Computed values

CaSF (C2/m) / r²SCAN (remark: doubtful) / hole effective mass (harmonic mean over directions) 4.573 m0
F (Pbca) / r²SCAN+D3(BJ) (remark: doubtful: it relaxed to a cell whose proportions differ from the given one's by over 8%) / electron effective mass 2.42 m0
VSnNbS6 (Cm) / rev-vdW-DF2 / density of states N(E) averaged over approximately E_F ± 0.2 eV 0.410 states/eV per atom / electron spin polarization in an energy window around E_F 41.58 % / largest atomic spin magnetic moment 0.603 μB
MoF6 (Pnma) / GW (G0W0@r²SCAN) / computed E_g^dir 7.609 eV
Fe2SbO (I41/amd), using the Fe2BiO cell parameters / GGA-PBEsol / average nearest-neighbour interatomic distance 2.145 angstrom / mean bond length between the Sb site and its 20 nearest neighbours 3.353 angstrom
Ba2ZnS3 (Pnma), (001)-plane biaxial strain: +0.8% / GW (G0W0@r²SCAN) / computed bandgap 3.3 eV [experiment: unstrained Ba2ZnS3 (Pnma): band gap = 3.18 eV (powder, optical absorption spectrum)]
Ti4PdPtNi2Si4 (Pm), using the Hf4PdPtNi2Si4 cell parameters / HSE / average nearest-neighbour interatomic distance 2.516 angstrom / mean bond length between the Ti site and its 10 nearest neighbours 2.798 angstrom
C4H20B4Cl2N2O6 (P-1), at 2 GPa / HSE06+D3 / computed bandgap 5.3 eV
ordered SrSn0.5Ge0.5O3 (C2/m) / GGA-PBEsol / formation enthalpy -2.3 eV/atom
LaAgF4 (P4/mmm) / TASK / computed bandgap 4.7 eV
TiCu2Al (Pm-3m) / GGA-PBEsol / magnetic moment 0.2 μB/atom
alpha-Sr2VO4 (I4/mmm) / GGA-PBEsol / magnetic moment 0.1 μB/atom
ordered Ga0.5Al1.5NP (P3m1) / r²SCAN / unit-cell parameter a 3.501 angstrom / unit cell dimension c 11.54 angstrom / crystal density 3.264 g/cm3 / average nearest-neighbour interatomic distance 2.062 angstrom
ScPt5Sb (P4/mmm) / HSE / computed bandgap 0.0 eV
Cu4AlGaO7 (P63/mmc) / GGA-PBEsol / density of states N(E) averaged over approximately E_F ± 0.4 eV 0.728 states/eV per atom / electron spin polarization in an energy window around E_F -22.66 % / largest atomic spin magnetic moment 0.431 μB
ordered CrTa0.5Nb0.5C2 (P2/m) / MACE-MPA-0 (machine-learned potential) / lowest zone-centre optic mode frequency (negative when imaginary) -100.5 cm^-1
PoSe2 (C2/m) / DFT-LDA / electron effective mass 0.14 m0
SbSe2 (C2/m), (001)-plane biaxial strain: +2% / r²SCAN+D3(BJ) / electron effective mass 0.22 m0
Cr5NiS8 (P2/m) / GGA-PBEsol / density of states N(E) averaged over approximately E_F ± 0.4 eV 0.490 states/eV per atom / electron spin polarization in an energy window around E_F 42.78 % / largest atomic spin magnetic moment 2.761 μB
InSnSb (F-43m) / r²SCAN / formation enthalpy 0.2 eV/atom
Co3PtCu2 (Amm2) / EAM (force field) / volume 12 Å³ per atom
Ca2Ir3As4 (P4mm) / LAK (remark: doubtful: it includes the strain energy of another functional's geometry) / formation enthalpy -0.7 eV/atom
Cd3Zn3Se5Te (P3m1), (0001) plane strained biaxially by +1.6%, remaining dimensions unchanged / GGA-PBEsol (remark: doubtful: two programs disagree under PBEsol) / hole effective mass (harmonic mean over directions) 0.200 m0
Co3IrNi2 (P2/m) / DFT-LDA / magnetic moment 1.0 μB/atom